Computed values

maricite-type sodium manganese phosphate, biaxially strained by -1% in the (100) plane by GGA-PBEsol (remark: not the ground state) → volume 11.7 Å³ per atom [measured: unstrained NaMnPO4 (Pnma): volume 11.46 Å³/atom (diffraction)]
TiZr₂HfO₈ in C222, no. 21 by PW91 → volume 13.8 Å³ per atom
cadmium sulfide (CdS) in P6₃mc, no. 186, at 1 GPa by GGA-PBE → volume 25.7 Å³ per atom [measured: CdS (F-43m) at ambient pressure: volume 24.81 Å³/atom (diffraction)]
MoTaN₂ in P-3m1, no. 164 by SevenNet-l3i5 (machine-learned potential) → volume 10.9 Å³ per atom
ZrHfSi₂S₈ in I-4m2, no. 119 by MACE-MPA-0 (machine-learned potential) → volume 21.4 Å³ per atom
SnZnCdO₄ in Imma, no. 74, -1.5% axial strain in the [100] direction by LDA → volume 12.4 Å³ per atom
MoRhIr2 in P3m1 by SevenNet-0 (machine-learned potential) → volume 14.8 Å³ per atom
CrMoN2 in Pmm2 by GGA-PBE → volume 9.2 Å³ per atom
Co₃RuLi₄O₈ in R-3m, no. 166 by CHGNet 0.3.0 (machine-learned potential) → volume 8.6 Å³ per atom
NbFeS₂Te₂ in P-6m2, no. 187 by rev-vdW-DF2 → volume 20.9 Å³ per atom
TiHfSr₂O₆ in P4/mmm, no. 123 by PBE+U → volume 13.4 Å³ per atom
SrZrSe3 in P63/mmc by r²SCAN → volume 27.9 Å³ per atom
Ga₃In₃P₅As in P3m1, no. 156 by PET-MAD-S 1.6 (machine-learned potential) → volume 23.4 Å³ per atom
rutile tungsten dioxide by GGA-PBEsol → volume 11.0 Å³ per atom [measured: WO2 (P21/c): volume 11.09 Å³/atom (diffraction)]
GeSi₃ in R-3m, no. 166 by LDA → volume 21.6 Å³ per atom
CuAu-ordered Ga2PAs in P-4m2 by GFN1-xTB (tight binding) → volume 23.2 Å³ per atom
body-centered cubic niobium by GGA-PBEsol → volume 17.4 Å³ per atom [measured: volume 17.98 Å³/atom (diffraction)]
Si₃C₅ in P-43m, no. 215 by GGA-PBEsol → volume 9.1 Å³ per atom
CrInNa₂O₄ in C2/m, no. 12 by GGA-PBE → volume 11.7 Å³ per atom
alpha-quartz GeO2 in P3221 by PET-OMat-S (machine-learned potential) → volume 14.4 Å³ per atom [measured: volume 13.54 Å³/atom (298 K, diffraction)]
Sn in Ia-3 by PET-MAD-S 1.6 (machine-learned potential) → volume 32.2 Å³ per atom [measured: Sn (I41/amd): volume 27.06 Å³/atom (298 K, diffraction)]
Li₃Ge in Fm-3m, no. 225 by r²SCAN → volume 15.1 Å³ per atom
titanium monosilicide (TiSi) in Cmmm, no. 65, biaxially strained by +1% in the (001) plane by SCAN → volume 14.7 Å³ per atom
AgIrW₂ in Pmm2, no. 25, at 3 GPa by GGA-PBE → volume 15.5 Å³ per atom